Computed values

Experiment gives Y (P63/mmc) a C33 of 76.9 GPa (295 K, measured values compiled by Hearmon), a C44 of 24.31 GPa (hcp, single crystal, 300 K, adiabatic) and a C66 of 24.7 GPa (hexagonal, single crystal, 298 K). According to GGA-PBEsol, hcp yttrium has an elastic stiffness constant C<sub>33</sub> of 85.4 GPa, an elastic stiffness constant C<sub>44</sub> of 26.0 GPa and an elastic stiffness constant C<sub>66</sub> of 26.3 GPa.
As measured, Sn2S3 (Pnma) has a formation enthalpy of -263.6 kJ/mol (orthorhombic, 298 K). According to rev-vdW-DF2, ottemannite tin sesquisulfide (Pnma) has a formation energy of -0.49 eV/atom.
According to HSE06 hybrid DFT, Heusler Pd<sub>2</sub>HfGa has a net spin moment of 0.00 μ_B/atom.
According to r2SCAN+D3, ZrTe<sub>3</sub>O<sub>8</sub> (Ia-3) has a formation energy of -1.78 eV/atom.
According to rev-vdW-DF2, chalcopyrite copper gallium sulfide has a formation energy of -0.62 eV/atom.
In experiments on Bi12TiO20 (I23), the volume is 16.09 Å³/atom (293 K, diffraction). According to PBE0, Bi<sub>12</sub>TiO<sub>20</sub> (I23) has a cell volume per atom of 16.2 Å³/atom.
According to vdW-DF2, EuZn<sub>2</sub>P<sub>2</sub> (P-3m1) has a cell volume per atom of 21.9 Å³/atom.
Experiment gives Sc2Co (I4/mcm) a formation enthalpy of -0.277 eV per atom (give or take 0.02, by direct synthesis calorimetry). According to BLYP, Sc2Co (I4/mcm) has a formation energy of -0.34 eV/atom.
According to revPBE+D3, europium hexaboride (Pm-3m) has a spin magnetic moment of Eu of 6.66 Bohr magnetons.
In the lab, BiMn2O5 (Pbam) shows a bulk modulus of 138 GPa (synchrotron powder XRD in diamond anvil cell). At the PBE+U, Reuss's bound, as under hydrostatic pressure level, mullite-type BiMn<sub>2</sub>O<sub>5</sub> shows a bulk modulus K of 115 GPa.
When Fe2O3 (R-3c) is measured, the bulk modulus is 225 GPa (corundum type (alpha), single crystal, single-crystal XRD compression). According to GGA-PBEsol, alpha-Fe2O3 (R-3c) has a bulk modulus K of 174 GPa.
Experiment gives NaFeO2 (R-3m) a saturation moment per atom of 1.25 μB (in a saturating field, pulsed-field magnetization to 25 T). According to revPBE, NaFeO2 (Pna21) (remark: in its own antiferromagnetic order) has a net spin moment of 0.00 μ_B/atom.
In the lab, TaV2 (Fd-3m) shows a volume of 15.29 Å³/atom (diffraction). At the PBE+D3 level, C15 TaV2 (Fd-3m) shows a cell volume per atom of 14.6 Å³/atom.
At the r2SCAN-L level, cubic GaMo<sub>4</sub>S<sub>8</sub> shows a net spin moment of 0.08 μ_B/atom.
As measured, Fe0.25Pt0.75 (alloy, Fm-3m) has a saturation moment per atom of 0.94 μB (4.2 K, magnetization). At the GGA-PBE level, L12 FePt<sub>3</sub> (remark: in its own antiferromagnetic order) shows a net spin moment of 0.00 μ_B/atom.
Measurements on Pb4Ga4GeS12 (P-421c) find a band gap of 2.35 eV (optical spectrum). At the HSE06 hybrid DFT level, Pb<sub>4</sub>Ga<sub>4</sub>GeS<sub>12</sub> (P-42<sub>1</sub>c) (with r2SCAN cell and atomic positions) shows a computed band gap of 3.14 eV.